| Compound | Space group | experiment | Theory | Result |
|---|---|---|---|---|
| SrAu4Al8Si | #139 | - | r²SCAN | bare conduction-electron plasma energy Ep 4.36 eV; smallest eigenvalue of the unscreened plasma frequency tensor 2.77 eV; ħω of the lowest plasmon 14.94 eV; Q_LSP (−ε′/ε″) at 633 nm 0.02; absorptance averaged over the solar spectrum in the opaque limit 39 %; visible light transmittance of a 10 nm film 44 % |
| Sr2ZnSn3 | #8 | - | r²SCAN | bare conduction-electron plasma energy Ep 1.96 eV; smallest eigenvalue of the unscreened plasma frequency tensor 1.46 eV; ħω of the lowest plasmon 11.48 eV; absorptance averaged over the solar spectrum in the opaque limit 52 %; visible light transmittance of a 10 nm film 23 %; width of the energy range where the principal components of Re ε differ in sign 0.00 eV |
| La3MgRh | #12 | - | r²SCAN | bare conduction-electron plasma energy Ep 2.79 eV; smallest eigenvalue of the unscreened plasma frequency tensor 2.42 eV; ħω of the lowest plasmon 10.77 eV; Q_LSP (−ε′/ε″) at 633 nm 0.40; absorptance averaged over the solar spectrum in the opaque limit 39 %; visible light transmittance of a 10 nm film 28 % |
| Pa2N2Po | #139 | - | r²SCAN | bare conduction-electron plasma energy Ep 1.26 eV; ħω of the lowest plasmon 15.49 eV; absorptance averaged over the solar spectrum in the opaque limit 67 %; visible light transmittance of a 10 nm film 49 %; width of the energy range where the principal components of Re ε differ in sign 0.00 eV; average interband ε₂ between 800 and 2500 nm 7.2 |
| TiFeGe | #139 | - | r²SCAN | bare conduction-electron plasma energy Ep 3.56 eV; smallest eigenvalue of the unscreened plasma frequency tensor 3.38 eV; ħω of the lowest plasmon 18.44 eV; absorptance averaged over the solar spectrum in the opaque limit 45 %; visible light transmittance of a 10 nm film 24 %; width of the energy range where the principal components of Re ε differ in sign 0.00 eV |
| CoNi3Si8 | Pm-3m | - | r²SCAN | bare conduction-electron plasma energy Ep 4.77 eV; ħω of the lowest plasmon 20.40 eV; absorptance averaged over the solar spectrum in the opaque limit 51 %; visible light transmittance of a 10 nm film 34 %; average interband ε₂ between 800 and 2500 nm 18 |
| PbS | #221 | - | r²SCAN | bare conduction-electron plasma energy Ep 1.68 eV; ħω of the lowest plasmon 0.46 eV; above-plasmon transparency window width 0.53 eV; absorptance averaged over the solar spectrum in the opaque limit 60 %; visible light transmittance of a 10 nm film 31 %; average interband ε₂ between 800 and 2500 nm 1.5 |
| C40 VSi2 | #181 | plasma energy = 2.75 eV (Drude fit to optical constants) | r²SCAN | bare conduction-electron plasma energy Ep 2.82 eV; smallest eigenvalue of the unscreened plasma frequency tensor 2.38 eV; ħω of the lowest plasmon 21.25 eV; absorptance averaged over the solar spectrum in the opaque limit 51 %; visible light transmittance of a 10 nm film 21 %; width of the energy range where the principal components of Re ε differ in sign 0.00 eV |